Simulation summary

According to PET-OMat-S (machine-learned potential), Ge5Si4Sn (space group I-4m2) (under biaxial strain of -2.4% in the (001) plane) has a V/N of 22.7 Å³ per atom.
At the DFT-PBE level, Ti2GeSi3 (space group C222) (+1.2% uniaxial strain along [001]) shows a longest center-to-vertex distance in the Ge coordination polyhedron of 2.865 Å and an average strain perpendicular to the loading direction of -0.087 %.
According to DFT-r2SCAN, AsLi2O12SbSr6 (space group R-3) (under biaxial strain of +0.8% in the (11-20) plane) has a calculated Eg of 3.75 eV.
At the DFT-PBEsol level, a sheet of TaMoS4 (+0.8% biaxial strain in its plane) shows a DOS within ~0.2 eV of EF of 0.432 states/eV per atom, an E_strained − E_unstrained of 1.602 meV/atom and an avg. in-plane σ2D (tension > 0) of 1.239 N/m.
At the MACE-MPA-0 (machine-learned potential) level, Ge3Si3N8 (space group Pm) (-1.5% biaxial strain in the (001) plane) shows a V/N of 11.4 Å³ per atom.
At the DFT (LDA) level, Sb2Se2Te (space group R-3m) (-1.5% uniaxial strain along [1-100], other dimensions held) (remark: doubtful: the gap is so narrow that the bands may be crossed or inverted) shows a calculated Eg of 0.03 eV.
At the rev-vdW-DF2 level, Mo4STe7 (space group Cm) (under biaxial strain of +1% in the (001) plane) shows a longest center-to-vertex distance in the Te coordination polyhedron of 2.755 Å and an εzz (z normal to the (001) plane) of -0.389 %.
At the DFT-PBE level, tantalum cobalt phosphide (Ta4CoP) (space group P4/mcc) shows an a of 6.147 Å and a cell parameter along the c axis of 4.981 Å.
According to rVV10, Re2SeTa2Te7 (space group P3m1) has a V/N of 26.8 Å³ per atom.
According to PW91, matlockite-type BaFCl (space group P4/nmm) has a V/N of 23.9 Å³ per atom. Measurements on it find a volume of 23.56 Å³/atom (diffraction).
At the GW (G0W0@PBE) level, alpha-gallium mononitride (pressurized to 7.5 GPa) shows a calculated lowest direct bandgap of 3.174 eV. When GaN (P63mc) at ambient pressure is measured, the band gap is 3.3 eV (0 K, direct).
At the EAM (force field) level, TaCoTi intermetallic (space group P3m1) shows a VRH shear modulus G of 30.29 GPa, a Young's modulus E in the Hill approximation of 84.89 GPa, a c11 of 219.8 GPa, a c12 of 111.7 GPa, a c13 of 88.08 GPa and a c33 of 274.1 GPa.